First-principles data

DFT (PBE) gives a NbTa2O6(10-10) slab (No. 164) (thickness t = 6.3 Å) a γ_surf of 0.41 J/m2.
MACE-MPA-0 (machine-learned potential) gives a neutral Ca vacancy defect (v_{Ca}) in CsCaH3 (No. 166) (-1% biaxial epitaxial strain on (111) (ordered-phase indexing), 45-atom simulation cell, elemental phases as reference) an E_f of 5.37 eV.
MACE-MPA-0 (machine-learned potential) gives Sr2HfPbO6 (No. 123) an E_f of -2.64 eV/atom.
vdW-DF-cx gives ScAl3N4 (No. 156) a computed energy gap of 2.95 eV.
r2SCAN meta-GGA predicts that a PdTeSe(11-20) slab (No. 156) (thickness t = 9.8 Å) has a γ_surf of 0.60 J/m2.
DFT (PBEsol) predicts that a thin (001)-oriented layer of Sc2InN3 (parent-cubic {110} orientation, thickness of about 10 Å, with replacement of the outermost scandium by gallium) has a mean nearest-neighbour (NN) spacing of 2.101 Å, a separation of the outermost nuclei along the surface normal of 7.755 Å and a substituent–host nearest-neighbor distance in the film of 2.048 Å.
r2SCAN meta-GGA gives a WNbSi4(001) slab (No. 141) (thickness t = 12.0 Å) a work function φ of 4.34 eV.
DFT (PBE) predicts that a neutral Nb vacancy defect (v_{Nb}) in C15 NbCr2 (No. 227) (cell size N_atoms = 24) has an average outward displacement of the defect's nearest neighbors of -0.038 Å and a largest host-atom relaxation distance of 0.083 Å.
rSCAN gives a neutral Ga vacancy (site 2 of 2) in In2GaN3 (P3m1) (36-atom cell, from the pure elements) (remark: doubtful: it includes the strain energy of another functional's geometry) an E_f of 7.49 eV.
In experiments on YTaO4 (P2/c), the optical gap is 5.1 eV (at an unstated temperature, from absorption and luminescence, on a powder). HSE06@PBE gives M'-YTaO4 (No. 13) a computed energy gap of 5.93 eV.
DFT (PBEsol) predicts that HfZrSiGeO8 (No. 6) has an electron effective mass of 0.80 m0.
DFT (PBE) predicts that Al3GaB2P6 (No. 6) has an electron effective mass of 0.40 m0.